Calculated properties

AgCu3OS (R3m) by PBE+U (remark: doubtful: it relaxed to a cell whose proportions differ from the given one's by over 8%) → volume 17 Å³/atom
CdMgZn4O6 (R3) by GGA-PBEsol → hole mass (harmonic mean over directions) 0.475 m_e, energy of mixing from CdZn5O6 and CdMg5O6 in the R3 structure -1.505 meV/atom
Pb4S2SeTe (Pmmm) by SevenNet-0 (machine-learned potential) (remark: doubtful: the cell and its end members may not have kept one structure) → energy of mixing from Pb4S3Se and Pb4Te3Se in the Pmmm structure 34.88 meV/atom
ordered Sn0.125Ge0.125Si0.75 (Cm) by GGA-PBEsol → bulk modulus 82 GPa
alpha-cristobalite SiO2 (P41212), (100) surface, 10.1 Å film by SevenNet-0+D3(BJ) (machine-learned potential) → surface energy 1.9 J/m2; vs lab value: SiO2 (amorphous): mean surface energy 0.259 J/m² (296 K, heat of solution)
BiSbSe2Te, freestanding sheet by revPBE+D3(BJ) (remark: doubtful) → ionization energy 5.1 eV
hcp Y (P63/mmc) by GGA-PBEsol → lattice constant a 3.598 Å, lattice constant c 5.567 Å; vs lab value: a = 3.648, c = 5.732 Å (literature value to which the La-Y film series was scaled)
C4GeN8Si (P-43m) by GGA-PBE (remark: doubtful) → mean electron effective mass 1.15 m_e
NiAs-type CrTe (P63/mmc) by GGA-PBE → net magnetic moment 1.9 μB/atom; vs lab value: saturation moment per atom 1.2 μB
ordered ZnSe0.4Te0.6 (R3m) by PET-MAD-S 1.6+D3(BJ) (machine-learned potential) → formation energy -0.7 eV/atom
LaO3Y (R32), strontium incorporated on the yttrium sublattice (SrY), 1 in 6 by r²SCAN → net spin moment of the cell 0.999 μB, largest spin moment on one atom 0.139 μB
HgLi4Rh2Si (R3m), germanium incorporated on the silicon sublattice (GeSi), 1 in 4 by PET-MAD-S 1.6 (machine-learned potential) → substitution energy 0.2 eV
(100) C6Ti5W surface (C2/m), 19.2 Å film by r²SCAN (remark: doubtful: it includes the strain energy of another functional's geometry) → surface energy 1.7 J/m2
(100) AlLaO3 surface (I4/mcm), 10.8 Å film by GGA-PBE → surface energy 1.2 J/m2
(100) CdPbPt surface (P4/nmm), 14.2 Å film by GGA-PBE → work function 4.0 eV
ZnIn2S4, sheet by GGA-PBE → lattice constant a 3.915 Å, height between the outermost atoms 9.685 Å
(001) body-centered tetragonal In surface, 11.6 Å film by PBE+rVV10L (remark: doubtful: it includes the strain energy of another functional's geometry) → surface energy 0.6 J/m2; vs lab value: In (I4/mmm): mean surface energy 0.6 J/m²
Co3Fe2Ni3 (Pmmm) by r²SCAN (remark: doubtful: it includes the strain energy of another functional's geometry) → formation energy -0.1 eV/atom
(11-20) MgO3Pb surface (R3c), 10.8 Å film by MACE-MPA-0+D3(BJ) (machine-learned potential) → surface energy 1.4 J/m2
InPN2 (P3m1), sheet, 1 layer by LDA → density of states within about 0.2 eV of the Fermi level 0.218 states/eV per atom
Ge3O8Ti (P3m1) by GGA-PBEsol (remark: doubtful) → mean distance to the nearest neighbour 1.731 Å, lattice constant a 5.678 Å, lattice constant c 9.334 Å, mean distance from Ge to its 4 nearest neighbours 1.728 Å
FeNiPt2 (Pmmm) by GGA-PBEsol → lowest optical phonon at the zone centre (negative if imaginary) 85.72 cm⁻¹
rhombohedral BN by HSE06 → computed band gap 5.4 eV; vs lab value: optical gap 5.95 eV (3-layer polytype, 8 K, micro-photoluminescence)
WMo2 (Fmmm) by GGA-PBEsol → density of states within about 0.2 eV of the Fermi level 0.590 states/eV per atom, mean Fermi velocity 7.264 10⁵ m/s
(11-20) Al3As4Ga2Sb surface (R3m), 6.2 Å film by GGA-PBE → electron affinity 4.8 eV
(11-20) ordered Mg0.5Cd0.5S surface (R3m), 6.1 Å film by r²SCAN → electron affinity 3.4 eV
PdZnZr2 (P4/mmm) by GGA-PBEsol → density of states within about 0.2 eV of the Fermi level 0.820 states/eV per atom, mean Fermi velocity 3.506 10⁵ m/s
Ga2In2SSe3 (P3m1) by PBE+D3(BJ) → shear modulus (Hill average) 17.00 GPa, Young's modulus (Hill average) 42.68 GPa, elastic constant C11 76.16 GPa, elastic constant C12 23.35 GPa
BaIO2Sc (Cmcm) by GGA-PBEsol → volume 23 Å³/atom
(001) B12Zr surface (Fm-3m), 7.4 Å film by LDA → surface energy 4.2 J/m2
Al3As2Ga2InP4 (Cm) by PBE0@PBE → computed band gap 2.9 eV
ordered FeS0.5Se0.5 (P4mm), freestanding sheet, 2 layers by rev-vdW-DF2 (remark: doubtful) → cleavage energy 0.4 J/m2